Computed values

Au4Ag [C2/m] | PET-OMat-S (machine-learned potential) | volume 17.9 Å³ per atom
cubic Laves phase NbCo2 | BLYP | volume 13.3 Å³ per atom; vs lab value: volume = 12.95 Å³/atom (diffraction)
Ti3RhPt2 [P4/mmm] | WC | volume 14.9 Å³ per atom
GaO [I4/mmm] | MACE-MPA-0+D3(BJ) (machine-learned potential) | volume 13.6 Å³ per atom
TaNb5Te6 [P-62m] | PBEsol | volume 21.0 Å³ per atom
SnGe2As3 [Cm] | optB88-vdW | volume 26.3 Å³ per atom
B3As2Sb [I-4m2], biaxially strained by +1% in the (001) plane | PET-OMAD-S (machine-learned potential) | volume 15.2 Å³ per atom
TiCoSi [P4/nmm], at p = 5 GPa | SevenNet-l3i5 (machine-learned potential) | volume 12.9 Å³ per atom
half-Heusler TaFeSb, biaxially strained by +0.8% in the (111) plane | r2SCAN+rVV10 | volume 17.3 Å³ per atom
ScAl3N4 [P3m1], biaxially strained by +1% in the (0001) plane | r2SCAN+rVV10 | volume 11.5 Å³ per atom
RbKCl2 [R-3m] | WC | volume 32.6 Å³ per atom
ZrTiTe4 [C2/m], at 1 GPa | rVV10 | volume 28.9 Å³ per atom